ZnSnP2 (P-4m2, tetragonal), biaxially strained by +1.6% in the (001) plane, cell otherwise fixed; CAM-B3LYP; calculated E_g (direct) 3.579 eV; vs experimental value: unstrained ZnSnP2 (I-42d): band gap = 1.66 eV (298 K, direct)
BaSrTe2 (P4/mmm, tetragonal), +2% axial strain in the [001] direction; DFT-HSE06; calculated E_g (direct) 2.435 eV
α-CdP2; DFT-HSE06; calculated E_g (direct) 2.469 eV; vs experimental value: CdP2 (P43212): band gap = 2.02 eV (single crystal, 293 K)
RbRhTe2 (P-3m1, trigonal); DFT-HSE06; calculated E_g (direct) 1.566 eV
Cd2SnSiP4 (I-4, tetragonal), biaxially strained by +2.4% in the (110) plane, cell otherwise fixed; DFT (LDA); calculated E_g (direct) 0.697 eV
SO2 (Ama2, orthorhombic); DFT (LDA); calculated E_g (direct) 4.639 eV
Cs4Cd2SnSi (Amm2, orthorhombic), in the unit cell of Cs4Zn2SnSi; SCAN; calculated E_g (direct) 0.478 eV
Cu2S (Pn-3m, cubic); DFT-HSE06; calculated E_g (direct) 2.796 eV; vs experimental value: Cu2S (monoclinic low chalcocite, P21/c): smallest direct gap = 1.28 eV (nanostructure, film, UV-visible reflectance)